First-principles data

[HSE] RbLiCuAs in P21/m, +2% biaxial strain in the (001) plane: volume = 26.6 Å³/atom
[MACE-MPA-0 (machine-learned potential)] Ni7Ge2Si2 in P3m1, at 9 GPa: volume = 11.6 Å³/atom
[r2SCAN+SOC] ScRh₄Al₃ in R3̄m, No. 166: volume = 14.0 Å³/atom
[PET-OMAD-S (machine-learned potential)] chalcopyrite copper thiogallate in I4̄2d, No. 122: volume = 18.3 Å³/atom; vs experimental value: volume = 18.75 Å³/atom (diffraction)
[SCAN] WTi2Se6 in P-31m: volume = 21.4 Å³/atom
[HSE] CsGaCdCl₆ in P312, No. 149: volume = 32.5 Å³/atom
[PET-OMat-S (machine-learned potential)] yttrium hexaboride (YB₆) in Pm3̄m, No. 221, -1% biaxial strain in the (110) plane: volume = 9.7 Å³/atom
[GGA-PBEsol] C₄H₁₀Cl₂N₆O₄Zn in P2₁/c, No. 14, at 8 GPa: volume = 8.3 Å³/atom; vs experimental value: C4H10Cl2N6O4Zn (P21/c) at ambient pressure: volume = 10.23 Å³/atom (diffraction)